Calculated properties

[DFT (PBEsol)] monoclinic KCrP₂O₇ (C2): calculated band gap = 1.77 eV
[hybrid DFT (HSE06)] tetragonal ordered Hf₀.₂₅Zr₀.₇₅O₂ (P4̄2m), (110) in-plane biaxial strain of -2%: calculated band gap = 5.73 eV
[DFT (PBEsol)] rhombohedral ordered Mg₀.₅Cd₀.₅S (R3m), (0001) in-plane biaxial strain of +2%: calculated band gap = 1.79 eV
[PBE0@PBE] tetragonal Si₂CGe (I4̄2d): calculated band gap = 1.66 eV
[DFT (PBE)] monoclinic ordered TiSi₀.₅Ge₀.₅ (P2/m), (001) in-plane biaxial strain of -1.5%: calculated band gap = 0.00 eV
[GW (G0W0 from PBE)] trigonal ordered GaTe₀.₂₅Se₀.₇₅ (P3m1): calculated band gap = 1.15 eV
[hybrid DFT (HSE06)] β-Ge₃N₄, (0001) in-plane biaxial strain of -1%: calculated band gap = 3.43 eV
[DFT (PBE)] monoclinic CPb₃ (Pm), uniaxial [100] strain of -3.6%: calculated band gap = 0.00 eV
[HSEsol] tetragonal MgScGaC₂ (P4̄m2) (remark: doubtful: the step to a band edge, which was taken from another method's bands, may not hold here): calculated band gap = 1.20 eV
[DFT (r2SCAN)] cubic ZrW₂ (Fd3̄m), (001) in-plane biaxial strain of -3.6%: calculated band gap = 0.00 eV; vs experiment: unstrained ZrW2 (Fd-3m): band gap = 0 eV (a metal, no gap)
[DFT (r2SCAN)] cubic K₂LuAgI₆ (Fm3̄m): calculated band gap = 2.70 eV
[DFT (PBEsol)] MgSnO3 (R32), -2.4% uniaxial strain along [11-20]: calculated band gap = 2.32 eV; vs experiment: MgSnO3 (phase not stated): optical gap = 3.38 eV (film, direct allowed, spray-deposited from 1:1 Mg:Sn solution, annealed at 500 C, Tauc plot)
[DFT (LDA)] rock-salt LiCl (Fm-3m): calculated band gap = 6.49 eV; vs experiment: band gap = 9.4 eV
[DFT (PBE)] InB2N2P (Cm): calculated band gap = 0.82 eV
[DFT (r2SCAN)] MnP-type NiSi (Pnma), at 6 GPa: calculated band gap = 0.00 eV; vs experiment: NiSi (Pnma) at ambient pressure: band gap = 0 eV (a metal, no gap)
[DFT (r2SCAN)] rock-salt InN: calculated band gap = 0.50 eV; vs experiment: InN (phase not stated): band gap = 0.7 eV (298 K, low doping, approximate)